DFT results

[DFT (r2SCAN)] orthorhombic KCuS (space group #62): enthalpy of formation = -0.87 eV per atom
[DFT (PBEsol)] rock-salt HfC: enthalpy of formation = -0.99 eV per atom; vs observed: formation enthalpy = -230.3 kJ/mol, or -1.193 eV/atom (B1, 298 K)
[DFT (r2SCAN)] monoclinic Dy2MgHfO6 (space group #14): enthalpy of formation = -3.68 eV per atom
[hybrid DFT (HSE06)] monoclinic Cs2Li2SeS (space group #12): enthalpy of formation = -1.28 eV per atom
[DFT (r2SCAN)] rhombohedral LaBO3 (space group #167): enthalpy of formation = -3.28 eV per atom
[DFT (r2SCAN)] monoclinic Y5TaWO12 (space group #5): enthalpy of formation = -3.51 eV per atom
[DFT (r2SCAN)] cubic Pb4Ir4O13 (space group #216): enthalpy of formation = -1.12 eV per atom
[DFT (r2SCAN)] rhombohedral GaCr(BO3)2 (space group #148): enthalpy of formation = -2.43 eV per atom
[r²SCAN+rVV10] orthorhombic KNaNb2Te4 (space group #58): enthalpy of formation = -0.77 eV per atom
[DFT (r2SCAN)] tetragonal Cr3Mn13Si6 (space group #99): enthalpy of formation = -0.23 eV per atom
[r²SCAN+rVV10] tetragonal BaIn2GeN4 (space group #121): enthalpy of formation = -0.34 eV per atom
[r²SCANh] chalcopyrite CuBS2: enthalpy of formation = -0.48 eV per atom
[DFT (r2SCAN)] monoclinic BaLa2Hf6N9 (space group #12): enthalpy of formation = -1.76 eV per atom
[DFT (r2SCAN)] tetragonal Si3P4 (space group #121): enthalpy of formation = -0.15 eV per atom
[DFT (r2SCAN)] rhombohedral NiPt (space group #166): enthalpy of formation = -0.11 eV per atom; vs observed: NiPt (P4/mmm): formation enthalpy = -19 kJ/mol, or -0.096 eV/atom (298 K, calorimetry)
[r²SCAN+rVV10] orthorhombic MgSiN2 (space group #33): enthalpy of formation = -1.42 eV per atom